Simulation summary

When W2IrPt (Pmm2) is calculated with revTPSS, the average volume per atom is 14.8 Å3/atom. We ran MACE-MPA-0 (machine-learned potential) on CoZnOS (P3m1) (-2.4% biaxial strain in the (0001) plane) and found that its average volume per atom is 15.5 Å3/atom. We ran LDA on C2SiSn (P-4m2) and found that its average volume per atom is 12.6 Å3/atom. When silicon is calculated with Tersoff (force field), the average volume per atom is 20.0 Å3/atom. Experimentally, Si (Fd-3m) has a volume of 20.02 Å³/atom (diffraction). We ran r2SCAN+D4 on Ga3InSe3Te (P3m1) (ε_[11-20] = +1%, uniaxial) and found that its average volume per atom is 27.5 Å3/atom. We ran PBEsol on ZrN (P63/mmc) (+1% uniaxial strain along [0001]) and found that its average volume per atom is 11.8 Å3/atom. In experiments on unstrained ZrN (Fm-3m), the volume is 11.99 Å³/atom (diffraction). When TiSiC2 (R3m) (+1.2% uniaxial strain along [0001]) is calculated with PBEsol, the average volume per atom is 11.7 Å3/atom. When CoNiRu2 (R-3m) is calculated with PBEsol, the average volume per atom is 12.0 Å3/atom. When As4La3Pt3 (I-43d) is calculated with r²SCAN, the average volume per atom is 22.6 Å3/atom. We ran PBE on antiperovskite Fe2NNi2 (P4/mmm) (biaxial ε_∥ = -2.4%, (001) plane) and found that its average volume per atom is 10.4 Å3/atom. When N4TiZr3 (P4/mmm) (biaxial ε_∥ = +1.5%, (001) plane) is calculated with PET-MAD-S 1.6 (machine-learned potential), the average volume per atom is 11.9 Å3/atom. When Ag2Au3Sn (C2/m) (biaxial ε_∥ = -0.5%, (001) plane) is calculated with PET-MAD-S 1.6 (machine-learned potential), the average volume per atom is 18.6 Å3/atom. We ran MACE-MPA-0 (machine-learned potential) on C2Ni6ScTe2 (Pm) (biaxial ε_∥ = +2.4%, (100) plane) and found that its average volume per atom is 14.9 Å3/atom. When CdMgS2 (R3m) (biaxial ε_∥ = -1%, (0001) plane) is calculated with PBEsol, the average volume per atom is 23.4 Å3/atom. We ran PET-MAD-S 1.6 (machine-learned potential) on Au4FN (P-43m) and found that its average volume per atom is 18.7 Å3/atom. We ran PBEsol on B3 magnesium oxide and found that its average volume per atom is 12.0 Å3/atom. In the lab, MgO (Fm-3m) shows a volume of 9.34 Å³/atom (diffraction). We ran PBEsol on PrYO2F2 (R3m) and found that its average volume per atom is 13.7 Å3/atom. We ran MACE-MPA-0 (machine-learned potential) on NaCl-type cesium bromide (biaxial ε_∥ = -1.5%, (001) plane) and found that its average volume per atom is 48.2 Å3/atom. When rock-salt aluminum nitride is calculated with PBEsol, the average volume per atom is 8.3 Å3/atom. Measurements on AlN (P63mc) find a volume of 10.43 Å³/atom (diffraction). We ran EAM (force field) on gold and found that its average volume per atom is 16.9 Å3/atom. As measured, it has a volume of 16.96 Å³/atom (diffraction). When CoNiPt2 (Cm) is calculated with PET-OMat-S (machine-learned potential), the average volume per atom is 13.4 Å3/atom. When GaP2Y (P3m1) is calculated with r²SCAN, the average volume per atom is 25.8 Å3/atom. When Al8C3Sn3 (C2/m) (at 7.5 GPa) is calculated with PBE, the average volume per atom is 16.5 Å3/atom. We ran PBEsol on Mo2O8ScTl (P-3m1) and found that its average volume per atom is 17.9 Å3/atom.